DFT results

crystal  space group  case  method  remark  calculated energy gap [eV]  experiment
triclinic In2AlGaSe6  P1, no. 1  at 6 GPa  LDA  -  0.9  -
MgScIrNi  F-43m  -  revTPSS  -  0.0  -
perovskite potassium metatantalate  -  -2.4% uniaxial strain along [001]  r2SCAN  -  2.6  KTaO3 (Pm-3m): band gap = 3.6 eV (n-type)
tetragonal In4N3P  I-42m, no. 121  -  HLE17  -  0.0  -
tetragonal In2AlN3  I-4m2, no. 119  -  HSE06  -  1.5  -
orthorhombic Ca2Pd4SiGeBi2  Amm2, no. 38  -  PBEsol  -  0.0  -
tetragonal tantalum tetratelluride  P4/mcc, no. 124  +1.6% uniaxial strain along [001], other dimensions held  HSE06  -  0.0  unstrained TaTe4 (P4/mcc): band gap = 0 eV (metallic, no gap)
312 MAX phase Ti3C2Ge  -  +1.6% biaxial strain in the (0001) plane  HSE06  -  0.0  unstrained Ti3C2Ge (MAX phase, P63/mmc): band gap = 0 eV (a metal, no gap)
tetragonal In3Ga2Al2Sb7  I-4m2, no. 119  -  PBEsol  doubtful: the gap is so narrow that the bands may be crossed or inverted  0.1  -
rhombohedral ordered Mg0.6Zn0.4O  R-3m, no. 166  -  HSE06  -  4.7  -
orthorhombic Mn3Mo  Immm, no. 71  -1.6% biaxial strain in the (001) plane  PBEsol+DMFT  -  0.0  -
orthorhombic LaIBr2  Cmc21, no. 36  -  HSE06+D3(BJ)  -  3.4  -